compound	symmetry	case	measured	functional	remark	result
indium phosphide (InP)	-	(110) surface slab, about 8 Å thick, with Sb for the outermost P	-	PW91	-	E$_{vac}$ − E$_{VBM}$ 4.33 eV
zinc-blende ZnS	No. 216	(110) surface plane, 9.5 Å film	ionisation energy = 7.5 eV ((110) face, photoemission)	HSE06 hybrid DFT	-	E$_{vac}$ − E$_{VBM}$ 6.73 eV
ordered Ga$_{0.6}$Al$_{0.4}$P	No. 160	(11$\bar{2}$0) surface plane, 7.8 Å film	-	DFT (PBE)	-	specific surface energy 0.80 J/m^2
ordered GaP$_{0.6}$As$_{0.4}$	No. 160	(11$\bar{2}$0) surface plane, 7.9 Å film	-	DFT (PBE)	-	specific surface energy 0.64 J/m^2
beta-copper pyrophosphate	No. 12	(110) surface plane, 15.6 Å film	-	DFT (PBE)	doubtful	magnetic moment per atom 0.17 μB/atom
Cu2 In1 La2	No. 127	(101) surface plane, 5.3 Å film	-	DFT (PBE)	-	⟨d$_{NN}$⟩ 2.740 angstrom; extent of the slab's atomic coordinates along the surface normal 4.148 angstrom; separation of the closest pair of atoms 2.521 angstrom
Ag6 Au2 Bi1 Pb6 Sb1	No. 38	-	-	PET-OMat-S (machine-learned potential)	-	highest Gamma-point phonon wavenumber of the calculated cell 130.3 cm^-1
silver (Ag)	No. 225	(001) surface plane, 4.1 Å film	Ag (Fm-3m): mean surface energy = 1.12 J/m² (solid at melting point)	EAM (force field)	-	specific surface energy 1.00 J/m^2
nickel monoboride (NiB)	No. 63	-	-	DFT (PBE)	-	density of states N(E) averaged over approximately E$_{F}$ ± 0.4 eV 0.311 states/eV per atom
Mo3 Te3 Tl1	No. 176	(0001) surface plane, 6.9 Å film	-	DFT (PBE)	-	specific surface energy 0.70 J/m^2
t-zirconia	-	(100) surface plane, 3.6 Å film	ZrO2 (tetragonal, P42/nmc): mean surface energy = 0.9 J/m² (nanostructure, surface enthalpy, nanocrystalline samples, area from XRD crystallite size, oxide melt solution calorimetry)	DFT (PBE)	-	specific surface energy 0.76 J/m^2
C1 Si3	No. 160	-	-	PET-OMAD-S (machine-learned potential)	-	volume 14.5 Å³/atom
Au1 Ga1 S2	No. 160	2D form, 2 layers	-	PBE+D3(BJ)	-	cleavage energy E$_{cl}$ 0.49 J/m^2
B6N3AsP2	Cm	Ge substituting for P (site 2 of 2), 1 in 4	-	DFT (PBEsol)	-	energy of substitution 2.06 eV
BaTiTe2H2	Pmm2	under +0.75% of biaxial strain in the (100) plane (on the ordered crystal's own axes)	-	HSEsol	-	calculated widest gap in the density of states around E$_{F}$ 0.593 eV; calculated E$_{LUMO}$ − E$_{HOMO}$ 0.593 eV
zinc oxide (ZnO)	-	(10$\bar{1}$0) surface slab, about 8 Å thick, with Se for the outermost O	-	PBE+D4	-	electron work function 4.13 eV
low-temperature orthorhombic lanthanum cuprate	-	N$_{O}$ (6-fold site), 6.25% N	-	r2SCAN meta-GGA	-	lattice parameter a 5.317 angstrom; unit cell dimension b 13.19 angstrom; lattice constant c 5.390 angstrom; mean distance between the dopant and its 2 nearest neighbours 1.873 angstrom; ΔV$_{atom}$/V$_{atom}$ -0.839 %
NaCl-type tin arsenide	-	(001) surface plane, 8.6 Å film	-	WC	-	electron work function 4.38 eV
ordered Hf$_{0.5}$Zr$_{0.5}$Se$_{2}$	No. 12	2D form, 1 layer	-	optB88-vdW	-	calculated minimum vertical band gap 0.435 eV
Al1 B1 Mo1	No. 15	Zn$_{Al}$, 1 in 10	-	vdW-DF-cx	-	density of states N(E) averaged over approximately E$_{F}$ ± 0.4 eV 0.221 states/eV per atom
sudburyite (palladium antimonide)	-	(10$\bar{1}$0) surface plane, 14.1 Å film	-	DFT-LDA	-	specific surface energy 0.95 J/m^2
Mo1 Re1	No. 166	(10$\bar{1}$0) surface plane, 4.0 Å film	-	DFT (PBE)	-	electron work function 4.25 eV
O4 Ta1 Ti1	No. 65	(010) surface plane, 13.6 Å film	-	DFT (PBE)	-	magnetic moment per atom 0.12 μB/atom
orthorhombic germanium monosulfide	No. 62	2D form, 2 layers	GeS (orthorhombic (GeS-type, Pnma)): ionisation energy = 5.7 eV (photoemission)	rev-vdW-DF2	-	E$_{vac}$ − E$_{VBM}$ 5.09 eV